Simulation summary

| Compound | Symmetry | Functional | Result | expt. |
|---|---|---|---|---|
| In1 N4 Sc1 Y2 | No. 160 | PBE | mass density 6.054 g/cm^3; avg. NN distance rNN 2.359 Å; average distance d_avg from In to the 6 nearest atoms 2.382 Å | - |
| Al3 N3 P1 Y1 | No. 8 | PBE | mass density 3.517 g/cm^3; avg. NN distance rNN 1.992 Å; cell parameter a 12.10 Å; cell parameter along the b axis 3.455 Å; lattice parameter c 5.858 Å; β (conventional cell) 110.6 degrees | - |
| Ca1 Mn1 O6 Sr1 Ti1 | No. 47 | PBEsol | mass density 4.912 g/cm^3; avg. NN distance rNN 2.043 Å; cell parameter a 3.827 Å; cell parameter along the b axis 5.364 Å; lattice parameter c 5.376 Å; average distance d_avg from Sr to the 12 nearest atoms 2.702 Å | - |
| TeSeO6 | P21/c | PBE | mass density 5.530 g/cm^3; avg. NN distance rNN 1.847 Å; cell parameter a 4.966 Å; cell parameter along the b axis 5.109 Å; lattice parameter c 8.713 Å; β (conventional cell) 124.7 degrees | - |
| dititanium carbide (Ti₂C) | No. 141 | PBEsol | mass density 4.580 g/cm^3; avg. NN distance rNN 2.084 Å; average distance d_avg from C to the 6 nearest atoms 2.101 Å | - |
| polar orthorhombic zirconia | - | PBEsol | mass density 6.070 g/cm^3; avg. NN distance rNN 2.068 Å; cell parameter a 5.258 Å; cell parameter along the b axis 5.054 Å; lattice parameter c 5.074 Å; average distance d_avg from Zr to the 7 nearest atoms 2.156 Å | a = 5.26, b = 5.068, c = 5.077 Å (diffraction, on the paper's own axes); ZrO2 (monoclinic, P21/c): density 5.83 g/cm³ (theoretical (fully dense)) |
| Ge1 O4 Zr1 | No. 125 | PBE | mass density 5.954 g/cm^3; avg. NN distance rNN 1.877 Å; cell parameter a 5.176 Å; lattice parameter c 4.745 Å; average distance d_avg from Ge to the 4 nearest atoms 1.807 Å | - |
| Ge1 Ni3 Ru1 Si1 | No. 31 | PBEsol | mass density 8.954 g/cm^3; avg. NN distance rNN 2.327 Å; cell parameter a 3.707 Å; cell parameter along the b axis 5.255 Å; lattice parameter c 7.194 Å; average distance d_avg from Ni to the 13 nearest atoms 2.601 Å | - |
| Cd6Se5S | P31m | PBEsol | mass density 5.537 g/cm^3; avg. NN distance rNN 2.587 Å; cell parameter a 7.398 Å; lattice parameter c 6.968 Å; average distance d_avg from Se to the 4 nearest atoms 2.632 Å; average distance d_avg from S to the 4 nearest atoms 2.531 Å | - |
| Hf1 O6 Pb1 Ru1 Sr1 | No. 47 | PBE | mass density 8.327 g/cm^3; avg. NN distance rNN 2.175 Å; cell parameter a 4.066 Å; cell parameter along the b axis 5.699 Å; lattice parameter c 5.769 Å; average distance d_avg from Sr to the 12 nearest atoms 2.860 Å | - |
| PbCl2-type barium chloride | - | PBEsol | mass density 4.079 g/cm^3; avg. NN distance rNN 3.080 Å; cell parameter a 7.766 Å; cell parameter along the b axis 4.678 Å; lattice parameter c 9.334 Å; average distance d_avg from Cl to the 3 nearest atoms 3.119 Å | density 3.856 g/cm³ (listed as specific gravity), a = 7.865, b = 4.731, c = 9.421 Å (quoted from Brackett et al., on the paper's own axes) |
| La8 O4 S7 Se1 | No. 1 | PBEsol | mass density 5.541 g/cm^3; avg. NN distance rNN 2.581 Å; cell parameter a 7.114 Å; cell parameter along the b axis 7.264 Å; lattice parameter c 8.651 Å; average distance d_avg from Se to the 4 nearest atoms 2.979 Å | - |
| C1 Ge3 Si2 Sn2 | No. 160 | PBE | mass density 4.873 g/cm^3; avg. NN distance rNN 2.301 Å; cell parameter a 3.967 Å; lattice parameter c 39.27 Å; average distance d_avg from Ge to the 4 nearest atoms 2.502 Å; average distance d_avg from C to the 4 nearest atoms 2.263 Å | - |
| HfGeSi2O8 | P21 | PBEsol | mass density 3.340 g/cm^3; avg. NN distance rNN 1.676 Å; cell parameter a 7.470 Å; cell parameter along the b axis 7.666 Å; lattice parameter c 7.559 Å; β (conventional cell) 90.22 degrees | - |
| Cs2 Pd1 Pt2 Se4 | No. 69 | r2SCAN | mass density 6.659 g/cm^3; avg. NN distance rNN 2.752 Å; cell parameter a 6.733 Å; cell parameter along the b axis 11.17 Å; lattice parameter c 14.30 Å; average distance d_avg from Pd to the 4 nearest atoms 2.483 Å | - |
| Al2 Ga1 In1 N4 | No. 8 | PBE | mass density 5.019 g/cm^3; avg. NN distance rNN 1.944 Å; cell parameter a 11.95 Å; cell parameter along the b axis 3.253 Å; lattice parameter c 5.659 Å; β (conventional cell) 117.7 degrees | - |